{"formula": "tetragonal RuPtNi4Si6", "sg": "I-42m", "xc": "LDA", "cell parameter a [Å]": 5.298, "lattice parameter c [Å]": 11.23, "density ρ [g/cm³]": 7.372, "mean nearest-neighbour distance [Å]": 2.306}
{"formula": "alpha-Ti3C2Si", "case": "(0001) plane strained biaxially by +0.8%", "xc": "PBE", "cell parameter a [Å]": 3.099, "lattice parameter c [Å]": 17.66, "density ρ [g/cm³]": 4.427, "mean nearest-neighbour distance [Å]": 2.218, "minimum first-shell coordination distance d_min of Si [Å]": 2.709, "longest center-to-vertex distance in the Si coordination polyhedron [Å]": 2.709, "experiment": "unstrained Ti3C2Si (P63/mmc): a = 3.068 Å, density 4.52 g/cm³ (theoretical (X-ray) density)"}
{"formula": "orthorhombic elemental antimony", "sg": "Cmce", "case": "at p = 2 GPa", "xc": "PBE+D3(BJ)", "cell parameter a [Å]": 4.308, "lattice parameter b [Å]": 11.74, "lattice parameter c [Å]": 4.426, "density ρ [g/cm³]": 7.227, "mean nearest-neighbour distance [Å]": 2.871, "experiment": "Sb (Cmce): a = 4.3, c = 4.7 Å (film, 2.1 nm, LEED, on the paper's own axes); Sb (rhombic) at ambient pressure: density 6.62 g/cm³"}
{"formula": "rhombohedral BaPb2C2O6F2", "sg": "R-3m", "case": "(10-10) plane strained biaxially by -1.5%", "xc": "rev-vdW-DF2", "cell parameter a [Å]": 5.228, "lattice parameter c [Å]": 22.88, "density ρ [g/cm³]": 6.619, "mean nearest-neighbour distance [Å]": 1.709, "minimum first-shell coordination distance d_min of C [Å]": 1.297, "longest center-to-vertex distance in the C coordination polyhedron [Å]": 1.301, "experiment": "unstrained BaPb2C2O6F2 (R-3m): a = 5.186, c = 23.488 Å (293 K, diffraction)"}
{"formula": "TaNb3N4", "sg": "P-6m2", "case": "+1.5% biaxial strain in the (0001) plane", "xc": "PBE", "cell parameter a [Å]": 3.002, "lattice parameter c [Å]": 11.49, "density ρ [g/cm³]": 9.551, "mean nearest-neighbour distance [Å]": 2.248, "minimum first-shell coordination distance d_min of Ta [Å]": 2.247, "longest center-to-vertex distance in the Ta coordination polyhedron [Å]": 2.247}
{"formula": "tetragonal TiHfCN", "sg": "P4/mmm", "xc": "r2SCAN", "cell parameter a [Å]": 3.174, "lattice parameter c [Å]": 4.393, "density ρ [g/cm³]": 9.470, "mean nearest-neighbour distance [Å]": 2.197, "minimum first-shell coordination distance d_min of Hf [Å]": 2.197, "longest center-to-vertex distance in the Hf coordination polyhedron [Å]": 2.244}
{"formula": "trigonal ordered ZnS0.5Se0.5", "sg": "P3m1", "xc": "PBE", "cell parameter a [Å]": 3.942, "lattice parameter c [Å]": 6.475, "density ρ [g/cm³]": 4.607, "mean nearest-neighbour distance [Å]": 2.389, "minimum first-shell coordination distance d_min of S [Å]": 2.358, "longest center-to-vertex distance in the S coordination polyhedron [Å]": 2.391}
{"formula": "Nb3W3C5", "sg": "Cm", "xc": "PBE", "cell parameter a [Å]": 5.410, "lattice parameter b [Å]": 9.432, "lattice parameter c [Å]": 5.387, "density ρ [g/cm³]": 11.45, "mean nearest-neighbour distance [Å]": 2.120, "β angle of the conventional unit cell [deg]": 110.0}